formula  symmetry  case  theory  remark  result  lab value
Hf₂ScNaO₆  Pmm2  at 4.5 GPa  GGA-PBEsol  -  relative change in volume ΔV/V0 -3.007 %  -
VSe  P63/mmc  -  DFT-LDA  not the ground state  mean density of states in a window of roughly ±0.2 eV centred on EF 1.040 states/eV per atom; average vF 2.045 10⁵ m/s; degree of spin polarisation around EF 45.90 %; maximum local spin moment 1.748 μB  -
Cu₂O  Pn3̄m  -  revPBE  without LO-TO splitting  top zone-centre optical mode 591 cm-1  highest zone-centre phonon = 79 meV (Γ4- (Γ15-) mode)
TaZrSi₂  Pm  -  MACE-MPA-0 (machine-learned potential)  -  lowest zone-centre optic mode frequency (negative when imaginary) 69.25 cm-1  -
InPdPrO₄  I4mm  -  MACE-MPA-0 (machine-learned potential)  -  formation enthalpy -1.83 eV/atom  -
calcite-type GaBO₃  R3̄c  -0.5% uniaxial strain along [1-100]  GGA-PBEsol  -  cell length a 4.575 Å; lattice parameter c 14.19 Å; density 4.962 g/cm3; average nearest-neighbor distance 1.503 Å; min. Ga–1NN distance 1.990 Å; longest Ga–X distance (X = first-shell neighbor) 1.999 Å  unstrained GaBO3 (R-3c): a = 4.571, c = 14.192 Å (single crystal, 293 K, single-crystal X-ray diffraction)
Ni₂Pt₂GeSi₃  Pm  +0.5% uniaxial strain along [010]  GGA-PBE  -  mean density of states in a window of roughly ±0.2 eV centred on EF 0.241 states/eV per atom  -
RuOsB₄  Pmm2  +2% biaxial strain in the (001) plane  rev-vdW-DF2  -  mean density of states in a window of roughly ±0.2 eV centred on EF 0.220 states/eV per atom  -
zinc-blende CdSe  -  -  bond-order (force field)  without LO-TO splitting  top zone-centre optical mode 226 cm-1  zone-centre TO phonon = 169 cm⁻¹ (zincblende, 300 K)
ReSnSSe₃  P3m1  -  PBE+D3(BJ)  -  mean density of states in a window of roughly ±0.2 eV centred on EF 0.558 states/eV per atom  -
Au₇Pd  Fm3̄m  -  PET-OMat-S (machine-learned potential)  -  formation enthalpy -0.05 eV/atom  -
AlB₄N₄P  Cm  -  TPSS  -  computed energy band gap 0.55 eV  -
ZnO  P4/mmm  +1.2% biaxial strain in the (001) plane  rVV10  -  (001) out-of-plane strain 0.159 %  -
InAgTe₂  R3m  -  GGA-PBE  -  mean atomic volume 35.2 A^3/atom  InAgTe2 (I-42d): volume = 33.02 Å³/atom (diffraction)
Mn₃La₂K₂O₁₀  I4/mmm  -  PBE+U  -  formation enthalpy -2.49 eV/atom  -
Ga₃PAs₂  Cm  Cm order  GGA-PBEsol  -  formation enthalpy -0.34 eV/atom  -
perovskite MgGeO₃  Pnma  -3% uniaxial strain along [001]  mBJ  -  direction-averaged hole mass mh (harmonic mean) 1.661 mₑ  -
NiRbGe₃O₈  C2  -  PBE+U  -  mean atomic volume 17.0 A^3/atom  -
Zr₂BaO₅  C2/m  -  GGA-PBE  -  computed energy band gap 3.11 eV  -
wurtzite InAs  P6₃mc  +3% biaxial strain in the (0001) plane  DFT-LDA  -  energy relative to the unstrained structure 17.53 meV/atom; average in-plane stress (tensile positive) 3.349 GPa  -
RbCsSiBrI₅  Imm2  -  r²SCAN  -  average electron effective mass 0.33 mₑ  -
PbCsI₂Br perovskite  P4/mmm  -  revPBE+D3(BJ)  -  formation enthalpy -1.61 eV/atom  -
MnFeCuO₄  Cmcm  -  r²SCAN  -  maximum local spin moment 3.900 μB  -
Co₂RhRu  P3m1  -0.75% biaxial strain in the (0001) plane  rSCAN  -  net magnetic moment μ 0.88 μ_B/atom  -